DFT results

Crystal & Symmetry & observed & Functional & ΔH$_f$ [eV/atom] \\
\hline
zinc aluminate spinel & Fd$\bar{3}$m & formation enthalpy = -2071 kJ/mol (298 K) & r²SCAN+D4 & -2.9 \\
galena (lead monosulfide) & Fm$\bar{3}$m & formation enthalpy = -100 kJ/mol, or -0.518 eV/atom (298 K) & vdW-DF-cx & -0.6 \\
K2WO4 & C2/m & formation enthalpy = -1582 kJ/mol, or -2.342 eV/atom (298.15 K, assessed thermochemical value) & r²SCAN+D3 & -2.4 \\
cadmium tetraphosphide & P2$_1$/c & - & optB88-vdW & -0.1 \\